Calculated properties

3R-molybdenum(IV) sulfide (R3m), under uniaxial strain of +2% in the [0001] direction, other dimensions fixed
functional: DFT-LDA
computed minimum direct band gap: 1.861 eV

In₄Ga₃AlN₈ (P4̄)
functional: PET-MAD-S 1.6 (machine-learned potential)
G_VRH: 79.98 GPa
E_Hill: 206.4 GPa
C11: 226.8 GPa
C12: 131.9 GPa
C13: 134.1 GPa
C33: 222.9 GPa

Si4GeSn3 (P2), -3% biaxial strain in the (001) plane, other dimensions held
functional: r2SCAN meta-GGA
mean nearest-neighbour distance: 2.437 Å
smallest first-neighbour distance of tin: 2.530 Å
longest Sn bond length in the first coordination shell: 2.682 Å

alpha-cesium lead tribromide, at 0.5 GPa
functional: DFT (PBE)
hole effective mass m_h* harmonically averaged over directions: 0.166 m0
lab value: CsPbBr3 (Pnma) at ambient pressure: hole mass = 0.26 m_e (angle-resolved photoelectron spectroscopy)